Simulation summary

Within HSE06+D3, monoclinic benzene (C$_6$H$_6$) (at 1 gigapascals) is found to have an electron effective mass m* of 1.23 m_e. Within PET-OMat-S (machine-learned potential), Co$_2$Ag (space group I4/mmm) (remark: without LO-TO splitting) is found to have a highest optical phonon frequency at Γ of 241 cm-1. InAl4BAs6 (space group Cm) was studied in DFT-r2SCAN, where its photon energy at which the absorption coefficient reaches 10 μm⁻¹ equals 2.552 eV, its R at 589 nm equals 31.49 %, its n at 589 nm equals 3.549, its absorption index k at 589 nm equals 0.164, its n at 193 nm equals 1.373 and its absorption index k at 193 nm equals 2.761. Sc$_8$In$_2$AlGa (space group Imm2) was studied in DFT-HSE06, where its electronic DOS in a window of about ±0.4 eV centered on the Fermi energy equals 0.861 states/eV per atom. Mn4CuAgGa2 (space group Pm) was studied in DFT-PBEsol, where its calculated E$_g$ equals 0.0 eV. Within PET-OMat-S (machine-learned potential), tetragonal triuranium silicide (biaxial ε$_∥$ = +0.8%, (100) plane) is found to have an average volume per atom of 19 Å3/atom. In experiments on unstrained U3Si (I4/mcm), the volume is 19.77 Å³/atom (diffraction). Within SevenNet-0 (machine-learned potential), NiPtF$_6$ (space group R-3) is found to have a G$_{VRH}$ of 22.96 GPa, a Young's modulus E in the Hill approximation of 58.27 GPa, a Poisson's ratio (Hill) of 0.269, an aggregate compressional wave velocity V$_P$ of 3.501 km s⁻¹, a shear sound speed (polycrystalline) of 1.969 km s⁻¹ and a Debye temperature from elastic constants of 278.2 K. NaCa$_2$GaO$_4$ (space group I-42m) was studied in MACE-MPA-0 (machine-learned potential) (remark: doubtful: it relaxed to a cell whose proportions differ from the given one's by over 8%), where its lowest zone-center optical phonon frequency (negative if imaginary) equals 152.7 cm-1. WAg (space group Pm-3m) (at 3 gigapascals) was studied in DFT (LDA), where its electronic DOS in a window of about ±0.2 eV centered on the Fermi energy equals 1.207 states/eV per atom and its mean Fermi speed equals 3.807 10⁵ m/s. Ba2ZnF6 (space group I4/mmm) (-2% biaxial strain in the (110) plane) was studied in DFT-HSE06, where its strain perpendicular to the (110) plane equals 2.150 %. CaLi$_2$SiTe$_4$ (space group I-42m) was studied in PET-OMat-S (machine-learned potential), where its G$_{VRH}$ equals 9.36 GPa, its Young's modulus E in the Hill approximation equals 25.00 GPa, its C$_{11}$ equals 40.01 GPa, its C$_{12}$ equals 12.37 GPa, its C$_{13}$ equals 22.31 GPa and its C$_{33}$ equals 34.45 GPa. Cl (chlorine) (space group Pbca) (at 6 gigapascals) was studied in DFT (LDA), where its calculated lowest direct bandgap equals 0.644 eV. Within MACE-MPA-0 (machine-learned potential), Hf3Ti5C4S2O2 (space group Pm) is found to have a lowest zone-center optical phonon frequency (negative if imaginary) of 67.57 cm-1. ScPt$_5$As (space group P4/mmm) was studied in SCAN+rVV10, where its average volume per atom equals 16 Å3/atom. Ag5Sn2 (space group P-1) (-0.8% biaxial strain in the (010) plane) was studied in DFT-PBEsol, where its electronic DOS in a window of about ±0.2 eV centered on the Fermi energy equals 0.319 states/eV per atom, its E$_{strained}$ − E$_{unstrained}$ equals 0.555 meV per atom and its average in-plane stress (tensile positive) equals -0.576 GPa. Within GW (G0W0 from PBE), SbSeBr (antimony selenobromide) (space group P6$_3$mc) (using the SbSeCl cell parameters) is found to have a calculated E$_g$ of 1.2 eV. Experiment gives unstrained SbSeBr (Pnma) a band gap of 1.92 eV (single crystal, photoconductivity spectrum). Cu3Au-type PtNi$_3$ was studied in DFT-r2SCAN, where its R at 589 nm equals 69.36 %, its n at 589 nm equals 2.507, its absorption index k at 589 nm equals 4.520, its n at 193 nm equals 1.332 and its absorption index k at 193 nm equals 1.661. Within DFT-PBEsol, SnPt3Te8 (space group P2/m) (-4.5% biaxial strain in the (010) plane, other dimensions held) (remark: doubtful: it relaxed to a cell whose proportions differ from the given one's by over 8%) is found to have an electronic DOS in a window of about ±0.4 eV centered on the Fermi energy of 0.366 states/eV per atom, an E$_{strained}$ − E$_{unstrained}$ of 54.58 meV per atom and an average in-plane stress (tensile positive) of -8.779 GPa. La$_2$NiAl$_4$Ge$_2$ (space group I4/mmm) was studied in BLYP, where its electronic DOS in a window of about ±0.2 eV centered on the Fermi energy equals 0.561 states/eV per atom. Within BEEF-vdW, CCl$_3$F$_3$Si (space group C2/m) is found to have an average volume per atom of 22 Å3/atom. Experiment gives CCl3F3Si (C2/m) a volume of 21.24 Å³/atom (diffraction). Within vdW-DF-cx, Ag$_2$CuInS$_4$ (space group Aem2) (remark: doubtful: it includes the strain energy of another functional's geometry) is found to have a formation energy of -0.3 eV/atom. Within DFT (LDA), Al$_5$NP$_2$As$_2$ (space group R3m) is found to have an average volume per atom of 19 Å3/atom. R-phase NiTi (space group P-3) ([0001], [1-100] shear strain component = +3.38%) was studied in r2SCAN+rVV10, where its electronic DOS in a window of about ±0.4 eV centered on the Fermi energy equals 1.076 states/eV per atom. Within TM, V$_2$NbIr$_3$ (space group P4/mmm) is found to have an average volume per atom of 14 Å3/atom.